Calculated properties

Calculations on the reaction HfCp2Me2 → Hf(C5H5)2Me* + Me* (HfCp2Me2 = bis(cyclopentadienyl)dimethylhafnium) at a full inhibitor layer of (dimethylamino)trimethylsilane (bound by SiMe3(NMe2) → SiC5H14N* + ½ H2; 2.0 per nm²) on bare W(110) (1.48 nm² cell, gas at 10 Pa) with transition-state theory on rev-vdW-DF2//r²SCAN+rVV10 (remark: not checked against measurements; the inhibitors move aside, over an unknown barrier; with estimated vibrations) yield an activation energy for reaction out of the adsorbed state from the Arrhenius equation at 250 °C of 1.70 eV, a log10 of the first-order rate constant for reaction of the adsorbed species, in s⁻¹, at 250 °C of -6.3 and a log10 of the site-normalized forward reaction rate in s⁻¹ at 250 °C, treating the reaction as irreversible of -15.6.
Calculations on C2H4 adsorbed on Si-terminated IrSi(011) (axes b < a < c) with detailed balance with unit sticking on r²SCAN+rVV10//rev-vdW-DF2 (remark: the same calculation in rev-vdW-DF2 missed its lab check on binding energies) yield a common logarithm of the desorption rate coefficient k$_{des}$ in s⁻¹ at 200 °C of 2.4, a common logarithm of the desorption rate coefficient k$_{des}$ in s⁻¹ at 300 °C of 5.0 and a common logarithm of the desorption rate coefficient k$_{des}$ in s⁻¹ at 400 °C of 6.7.
With r²SCAN+rVV10, we obtain for the reaction Ru(EtCp)2 → C14H17Ru* + H* (by C-H scission; Ru(EtCp)2 = bis(ethylcyclopentadienyl)ruthenium) at a full inhibitor layer of benzaldehyde (bound by benzaldehyde → C7H5O* + ½ H2; 2.5 per nm²) on bare Ru(0001) surface (in-plane cell area 1.57 nm²) (remark: the inhibitors move aside, over an unknown barrier) an atoms-in-molecules (AIM) charge of the reacting Ru atom at the transition state of 0.13 e, an atoms-in-molecules (AIM) charge of the reacting C atom at the transition state of -0.25 e and an atoms-in-molecules (AIM) charge of the reacting H atom at the transition state of -0.03 e.
With r²SCAN ΔSCF on HSE06 geometries, we obtain for a Zr atom (bonded to 6 O at 1.97 to 2.25 Å; 2.4 Å from the defect's centre; 1.1 Å into the orthorhombic Hf0.5Zr0.5O2 from the interface) at an O vacancy (charge +2; 0.3 Å into the orthorhombic Hf0.5Zr0.5O2 from the interface) in a stack of orthorhombic Hf$_{0.5}$Zr$_{0.5}$O$_2$(100) film on an amorphous SiO$_2$ substrate (remark: atoms' shifts narrowly missed their lab check; one small model of the interface; the alloy is an ordered stand-in; includes a wider rearrangement of the stack; atoms move off their sites; the defect has rebonded away from its first site) a Zr 3d core-level shift relative to the same atom in the defect-free structure of 0.32 eV.
Calculations on atomic H coadsorbed with 7.8 preadsorbed Si atoms per nm² on Ir(111) (slab cell with a surface area of 1.03 nm²) with rev-vdW-DF2 yield a d$_{min}$(H–Si), adsorbate H to surface Si of 1.50 angstrom.
With HSE06 on r²SCAN+rVV10 geometries, we obtain for wurtzite Al$_{0.67}$Sc$_{0.33}$N in which Ti replaces 4.17% of the cations and C replaces 4.17% of the anions (zero external stress, single Al$_{30}$Sc$_{16}$Ti$_2$C$_2$N$_{46}$ SQS cell, concerted ferroelectric switching via layered hexagonal geometry) a calculated bandgap (at the transition state) of 2.4 eV.
Calculations on N on O's site in amorphous Ga-Zn oxide (Ga:Zn = 1:5) (at an O site originally bonded to Ga at 1.84 Å, Zn at 1.96 Å, Zn at 2.06 Å, Zn at 2.15 Å) with HSE06 (remark: a learned potential made the glass; not checked against measurements, and a related check on crystals missed; a single hole may be bound too weakly; one site in one model) yield a donor level (+/0) below E$_c$ of 1.45 eV, an acceptor level (0/-) below E$_c$ of 1.46 eV, a donor level (+/0) above E$_v$ of 1.08 eV and an acceptor level (0/-) above E$_v$ of 1.07 eV.
Calculations on an isolated [111] nanowire with a diameter of 0.42 nm, made of AlPt (P2$_1$3, cubic) (modeled as a periodic Al$_4$Pt$_4$ cell of 8 atoms) with r2SCAN (remark: partly reconstructed from the ideal cut) yield a calculated bandgap of 0.50 eV. Experimentally, undoped AlPt (cubic chiral B20 (FeSi type), P213) has a band gap of 0 eV (metallic, no gap).